{"formula": "alpha-TeO2", "sg": "P41212", "xc": "GGA-PBEsol", "volume per atom [Å3/atom]": 14.4, "experiment": "volume = 14.66 Å³/atom (diffraction)"}
{"formula": "HfSi3C4", "sg": "P3m1", "xc": "GGA-PBE", "volume per atom [Å3/atom]": 11.8}
{"formula": "monoclinic AlGa5P6", "sg": "Pm, monoclinic", "case": "(001) in-plane biaxial strain of +1.5%", "xc": "GFN1-xTB (tight binding)", "volume per atom [Å3/atom]": 22.8}
{"formula": "orthorhombic Mo3Nb", "sg": "Cmmm, orthorhombic", "case": "[010] axis strained uniaxially by -2%", "xc": "optB88-vdW", "volume per atom [Å3/atom]": 16.2}